formula & symmetry & case & experiment & theory & result \\
\hline
SrYO & C2/m, no. 12 & - & - & r2SCAN meta-GGA & lattice constant a 25.30 Å; lattice constant b 3.996 Å; lattice constant c 7.843 Å; density 3.227 g/cm³; mean distance to the nearest neighbour 2.812 Å; β of the conventional cell 91.81 ° \\
Sn & Cmcm, no. 63 & - & Sn (I41/amd): Poisson's ratio = 0.36, Vickers hardness = 5 kgf/mm², or 0.049 GPa (typical value), transverse speed of sound = 1594 m/s (293 K); Sn (phase not stated): longitudinal speed of sound = 3.32 km/s (plate (bulk) velocity); Sn (β (tetragonal), I41/amd): shear modulus = 20.6 GPa; Sn (β, I41/amd): Young's modulus = 50 GPa (298 K) & GFN1-xTB (tight binding) & shear modulus (Hill average) 13.32 GPa; Young's modulus (Hill average) 36.61 GPa; Poisson's ratio (Hill average) 0.375; Vickers hardness (empirical estimate) 2.011 GPa; longitudinal speed of sound in a polycrystal 3.540 km/s; transverse speed of sound in a polycrystal 1.585 km/s \\
Mg$_{2}$Sc$_{3}$Hf & P4/mmm, no. 123 & neutral Sc self-interstitial, supercell of 24 atoms & - & HSE06 hybrid DFT & density of states within about 0.4 eV of the Fermi level 0.761 states/eV per atom \\
RhCo$_{3}$Pt & - & film, in (11$\bar{2}$0) orientation,, around 8 angstroms thick, outermost rhodium swapped out for iridium & - & HISS & calculated band gap 0.00 eV \\